Al$_2$B$_3$N$_5$ in I$\bar{4}$m2, no. 119, -1% biaxial strain in the (100) plane by PET-MAD-S 1.6 (machine-learned potential) → cell volume per atom 7.4 Å3/atom
Ni$_2$Ge (dinickel germanide) in P6$_3$/mmc, no. 194, +1% biaxial strain in the (11-20) plane by r²SCAN+rVV10 → cell volume per atom 11.5 Å3/atom
Mn$_6$N in P$\bar{3}$1m, no. 162 by DFT-PBEsol → cell volume per atom 9.7 Å3/atom
MgIn$_2$GeN$_4$ in I$\bar{4}$2m, no. 121 by r²SCAN+rVV10+SOC → cell volume per atom 13.5 Å3/atom
L12 Fe$_3$Ge by mBEEF → cell volume per atom 12.0 Å3/atom; vs experimental value: Fe3Ge (P63/mmc): volume 12.21 Å³/atom (diffraction)
RbNaPtH$_2$ in R3m, no. 160 by DFT (LDA) → cell volume per atom 22.4 Å3/atom
ScPO$_4$ (scandium phosphate) in Cmmm, no. 65 by DFT-PBEsol → cell volume per atom 9.5 Å3/atom; vs experimental value: ScPO4 (I41/amd): volume 10.50 Å³/atom (diffraction)
Sc$_2$InF$_7$ in Cmmm, no. 65 by DFT-PBEsol → cell volume per atom 14.2 Å3/atom
ilmenite-type CuVO$_3$ in R$\bar{3}$, no. 148 by DFT-PBEsol → cell volume per atom 9.7 Å3/atom
pyrite-type ruthenium disulfide in Pa$\bar{3}$, no. 205, at 3 GPa by DFT-r2SCAN → cell volume per atom 14.6 Å3/atom; vs experimental value: RuS2 (Pa-3) at ambient pressure: volume 14.72 Å³/atom (diffraction)
Cs2NaZnF6 in Fm-3m by rMS-RPBEl → cell volume per atom 18.6 Å3/atom
tetragonal strontium disilicide by PET-OMat-S (machine-learned potential) → cell volume per atom 23.0 Å3/atom; vs experimental value: volume 22.63 Å³/atom (diffraction)